NbW (Amm2), -0.8% strain applied along the [001] axis by optB88-vdW -> calculated band gap 0.00 eV
hexagonal Gd<sub>2</sub>O<sub>3</sub> (P-3m1), -0.8% biaxial strain parallel to (11-20) by DFT-PBEsol (remark: doubtful) -> electron effective mass m* 3.15 m_0
delafossite CuInO<sub>2</sub> (R-3m), -0.5% strain applied along the [1-100] axis by DFT (LDA) -> strain energy per atom 0.137 meV atom⁻¹, longitudinal stress in uniaxial tension (+) or compression (−) -0.656 GPa
MgRh4Al3 (P4/mmm) by DFT-r2SCAN -> mean atomic volume 13.5 Å^3/atom
Rb<sub>2</sub>PbBr<sub>2</sub>I<sub>2</sub> (I4/mmm) by vdW-DF3-opt2 -> electron effective mass m* 0.24 m_0
CsKNaYCl<sub>6</sub> (F-43m) by PET-OMAD-S (machine-learned potential) -> mean atomic volume 29.8 Å^3/atom
PtAl<sub>3</sub> (P6<sub>3</sub>/mmc) by DFT-r2SCAN -> formation enthalpy -0.53 eV/atom
LaNaSeSO8 (P3m1), on the lattice of LaAgSeSO8 by DFT-HSE06 -> calculated band gap 5.89 eV
TaSiC<sub>2</sub> (P-4m2) by DFT-PBEsol -> softest optical mode frequency at q = 0 (negative if unstable) 186.1 cm^-1
Fe<sub>7</sub>Co<sub>5</sub>PtNi (P4mm) by N12 -> magnetization M 1.97 μB/atom
ZrNbCAs (P3m1) by DFT-r2SCAN -> DOS within ~0.4 eV of E<sub>F</sub> 0.298 states/eV per atom
half-Heusler TiPtGe, +1.2% biaxial strain parallel to (110) by MS2 -> harmonic average of the effective mass of holes over crystal directions 0.644 m_0, strain energy per atom 4.058 meV atom⁻¹, mean biaxial stress (tension positive) 2.959 GPa
CdHgSSe (P2221) by PBE0 (remark: doubtful: it includes the strain energy of another functional's geometry) -> ΔE relative to the Pmm2 configuration -0.009 meV atom⁻¹
BiF3 (P63/mmc), at 5 GPa by HSE06+BSE -> lowest direct exciton binding energy 0.784 eV, E<sub>opt</sub> (first bright exciton) 6.161 eV, photon energy at which the absorption coefficient reaches 10 μm⁻¹ 5.931 eV, optical reflectivity at a wavelength of 589 nm 12.33 %, refractive index at 589 nm 2.082; vs expt.: BiF3 (cubic, Fm-3m) at ambient pressure: refractive index = 1.74 (at 589 nm)
alpha-SnSe by r²SCANh -> calculated minimum vertical band gap 1.558 eV; vs expt.: smallest direct gap = 1.05 eV (orthorhombic layered Pmcn, 300 K, polarised white-light reflection/transmission)
C6H6I2N2O (P-1) by rVV10 (remark: doubtful) -> harmonic average of the effective mass of holes over crystal directions 3.856 m_0
MnCoBi<sub>3</sub> (Cmmm), +3.6% shear, axes [001] and [010] by DFT-PBEsol -> magnetization M 0.77 μB/atom
Nb<sub>2</sub>MnCu<sub>9</sub> (P4/mmm) by PET-OMat-S (machine-learned potential) (remark: not the ground state) -> formation enthalpy 0.25 eV/atom
La<sub>4</sub>InSbSe<sub>2</sub> (P2/m) by DFT-HSE06 -> mean atomic volume 31.7 Å^3/atom
Ba2SbSnAs (P21/m) by DFT-PBEsol -> formation enthalpy -0.83 eV/atom
Sc<sub>2</sub>CuGeO<sub>5</sub> (P3m1) by r²SCAN+rVV10 -> mean atomic volume 11.9 Å^3/atom
HfSnO<sub>4</sub> (P-4m2) by MS2 -> electron effective mass m* 0.29 m_0
Al3LuSc2O9 (P3m1) by DFT-r2SCAN -> formation enthalpy -3.28 eV/atom
BaAg<sub>2</sub>IrF<sub>8</sub> (P2/m) by DFT-PBEsol -> mean atomic volume 15.4 Å^3/atom
SiC (P3m1) by GW (G0W0 from r²SCAN) -> calculated band gap 2.72 eV; vs expt.: SiC (4H, P63mc): band gap = 3.26 eV (below 5 K)
V<sub>4</sub>Al<sub>3</sub> (I4/mmm) by DFT-r2SCAN -> DOS within ~0.2 eV of E<sub>F</sub> 0.542 states/eV per atom
Cd2SSe (Pmmn) by DFT-PBEsol (remark: doubtful: it relaxed to a cell whose proportions differ from the given one's by over 8%) -> mean atomic volume 21.1 Å^3/atom
HfPt<sub>7</sub> (Fm-3m) by r²SCAN+rVV10 (remark: doubtful: it includes the strain energy of another functional's geometry) -> formation enthalpy -0.55 eV/atom
BaZn2O3 (Immm) by DFT-PBEsol -> bulk modulus 126 GPa
CsTlTcFCl<sub>5</sub> (Imm2) by SevenNet-l3i5 (machine-learned potential) -> mean atomic volume 30.6 Å^3/atom
In<sub>3</sub>AlAs<sub>2</sub>Sb<sub>2</sub> (Pmm2) by N12 -> formation enthalpy -0.09 eV/atom
Pt6VNb (P4/mmm, no. 123) by DFT-PBEsol -> D<sub>calc</sub> 18.16 g/cm³, mean nearest-neighbour distance 2.767 angstrom, cell parameter a 3.921 angstrom, cell length c 7.819 angstrom, mean V-site bond distance (CN = 12) 2.768 angstrom